{"formula": "GeSnSeTe", "sg": "P63mc", "xc": "rev-vdW-DF2", "theoretical smallest direct gap [eV]": 0.733}
{"formula": "half-Heusler ZrNiSn", "sg": "F-43m", "xc": "HSE06 hybrid DFT", "theoretical smallest direct gap [eV]": 1.222, "expt.": "smallest direct gap 1.0 eV (half-Heusler, single crystal, optical reflectivity with Kramers-Kronig analysis)"}
{"formula": "Al₄Si₃GeO₁₄", "sg": "No. 166", "case": "constrained to the Sc₄Si₃GeO₁₄ lattice", "xc": "HSE06 hybrid DFT", "theoretical smallest direct gap [eV]": 4.489, "median energy of the optical transitions [eV]": 12.97}
{"formula": "AuCa₂O₂Cl", "sg": "No. 166", "xc": "r2SCAN meta-GGA", "theoretical smallest direct gap [eV]": 3.325}
{"formula": "Sr₄SbAsBr₂", "sg": "No. 11", "xc": "HSE06 hybrid DFT", "theoretical smallest direct gap [eV]": 1.585}
{"formula": "AlGa₇Te₂Se₆", "sg": "No. 156", "case": "uniaxial strain ε = +2% along [11̄00]", "xc": "DFT-LDA", "theoretical smallest direct gap [eV]": 0.461}
{"formula": "C₂₄H₁₂Br₆", "sg": "No. 2", "xc": "r²SCAN+D3(BJ)", "remark": "doubtful: the cell isn't fully relaxed", "theoretical smallest direct gap [eV]": 1.472}
{"formula": "HfPbS₃", "sg": "No. 161", "case": "-0.8% biaxial strain parallel to (0001)", "xc": "HSE06 hybrid DFT", "theoretical smallest direct gap [eV]": 2.044, "hole mass (harmonic mean over directions) [m_e]": 0.632, "energy relative to the unstrained cell [meV/atom]": 1.451, "mean in-plane stress, positive in tension [GPa]": -1.165}